Computed values

Experimentally, FePt3 (Pm-3m) has a volume of 14.42 Å³/atom (diffraction). Calculations on FePt₃ in #123 with PET-OMat-S (machine-learned potential) yield an average volume per atom of 14.9 Å3/atom.
Calculations on scandium(III) selenide (Sc₂Se₃) in #70 with BEEF-vdW (remark: doubtful) yield a CBM effective mass of 0.47 m_e.
With HSE06, we obtain for TiMoPbC in #186 an electronic DOS in a window of about ±0.2 eV centered on the Fermi energy of 0.259 states/eV per atom.
Calculations on Hf2TaMoS8 in P3m1 with r2SCAN+rVV10 yield a density of 6.032 g cm⁻³, an avg. NN distance rNN of 2.491 Å, an a of 3.477 Å, a c of 23.42 Å and an average nearest-neighbor distance at the 6-coordinate Mo site of 2.460 Å.
With PET-OMat-S (machine-learned potential), we obtain for Zr₃B₂ in #127 a lowest optical phonon frequency at Γ (imaginary shown as negative) of 83.00 cm-1.
Calculations on Sr₂MgBr₆ in #12 with r2SCAN+D3(BJ) yield an average volume per atom of 29.4 Å3/atom.
Calculations on C₁₂H₄N₂Te₂ in #2 with r2SCAN+D3(BJ) yield a CBM effective mass of 1.93 m_e.
With PBE, we obtain for La₅Ni₂Sn₄ in #55 an average volume per atom of 26.8 Å3/atom.
Calculations on SrPt₄Bi₆ in #15 with MACE-MPA-0 (machine-learned potential) yield a bulk modulus B0 of 69 GPa.
With r²SCAN, we obtain for HfGeS₄ in #88 an average volume per atom of 19.3 Å3/atom.
With HSE06+D3(BJ), we obtain for C₆Cl₂P₂S₄ in #14 (remark: doubtful: it includes the strain energy of another functional's geometry) a ΔEf of 0.15 eV/atom.
With PBEsol+SOC, we obtain for Zr₂FeIr₂CoGa₂ in #115 an electronic DOS in a window of about ±0.2 eV centered on the Fermi energy of 0.342 states/eV per atom, a largest on-site spin moment of 0.970 Bohr magnetons and a maximum absolute local orbital moment of 0.020 Bohr magnetons.
With vdW-DF2, we obtain for Ge₃PbC₆ in #160 a theoretical bandgap of 0.00 eV.
Calculations on Ru₂NiPdSi₂ in #123 with r²SCAN yield a ΔEf of -0.30 eV/atom.
Calculations on fcc Rn (initial symmetry R-3m) with LDA yield a Hill-averaged shear modulus GH of 3.27 GPa, an isotropic Young's modulus in the Voigt–Reuss–Hill (VRH) scheme of 8.43 GPa, a stiffness matrix element C11 of 9.31 GPa, a stiffness matrix element C12 of 5.36 GPa and a stiffness matrix element C44 of 4.59 GPa.
In experiments on Ca2In (Pnma) at ambient pressure, the volume is 32.53 Å³/atom (diffraction). With r2SCAN+D3(BJ), we obtain for Ca₂In in #63 (external pressure of 1.5 GPa) an average volume per atom of 29.8 Å3/atom.
Calculations on Be2HgZnTeSe3 in Cm (-0.8% biaxial strain in the (001) plane) with r²SCAN yield an orientationally averaged effective hole mass (harmonic average) of 0.340 m_e, an energy relative to the unstrained structure of 1.063 meV atom⁻¹ and a mean in-plane stress σ∥ (positive = tensile) of -0.910 GPa.
With GW (G0W0 from r2SCAN), we obtain for Pb₄As₂O in #107 (using the Ba₄As₂O cell parameters) a theoretical minimum direct energy gap of 0.469 eV.
Calculations on Sr₂PbH₈ in #12 with r²SCAN (remark: doubtful) yield an orientationally averaged effective hole mass (harmonic average) of 4.285 m_e.
With PBEsol+DMFT, we obtain for Ti₄Co₂AgIn₄ in #10 ((001)-plane biaxial strain: -2.4%) a largest long-lived d-shell local moment in the paramagnetic state of 0.194 Bohr magnetons, a largest unscreened (instantaneous) d-shell local moment of 1.654 Bohr magnetons and an effective mass enhancement of 1.231.
Calculations on In₇P₂AsSb₄ in #160 with LDA (remark: doubtful: it includes the strain energy of another functional's geometry) yield a ΔEf of -0.09 eV/atom.
Calculations on ZnAg₇ in #225 with BEEF-vdW yield a bulk modulus B0 of 76 GPa.
With PBEsol, we obtain for WRuCu in #107 a ΔEf of 0.19 eV/atom.
With HSE06, we obtain for Ag4In4Se5S3 in P1 (+1% biaxial strain in the (001) plane) a longest S–neighbour distance in the first coordination sphere of 2.610 Å and an out-of-plane strain normal to (001) of -1.069 %.
With LDA, we obtain for GeSnSTe in P4/mmm an average volume per atom of 25.0 Å3/atom.
Calculations on TiGa3 in Pm-3m with r²SCAN yield an electronic DOS in a window of about ±0.2 eV centered on the Fermi energy of 0.537 states/eV per atom and an average Fermi velocity of 5.815 10⁵ m/s.
Calculations on Ca8CuNi3 in Pm with PET-OMat-S (machine-learned potential) yield a ΔEf of -0.13 eV/atom.
Calculations on TiVCo₄ in #216 with PBEsol yield an electronic DOS in a window of about ±0.2 eV centered on the Fermi energy of 1.710 states/eV per atom, a spin polarization near the Fermi level of -0.43 % and a largest on-site spin moment of 0.179 Bohr magnetons.
Calculations on Cs2FeBrF6 in I4/mmm (+1.2% uniaxial strain along [110]) with r²SCAN yield an a of 7.065 Å, a c of 8.055 Å, a density of 4.259 g cm⁻³, an avg. NN distance rNN of 2.192 Å, a shortest Cs nearest-neighbour distance of 3.254 Å and a longest Cs–neighbour distance in the first coordination sphere of 3.533 Å.
Calculations on TaPt₃Se₈ in #12 (uniaxial [001] strain of -0.8%) with HSE03 yield a theoretical bandgap of 0.00 eV.
With r²SCAN, we obtain for Hf₃Pt in #63 (using the Hf₃Co cell parameters) an electronic DOS in a window of about ±0.2 eV centered on the Fermi energy of 0.992 states/eV per atom.
With LDA, we obtain for La₄ZnPdN₄ in #65 (remark: doubtful: it includes the strain energy of another functional's geometry) a ΔEf of -1.30 eV/atom.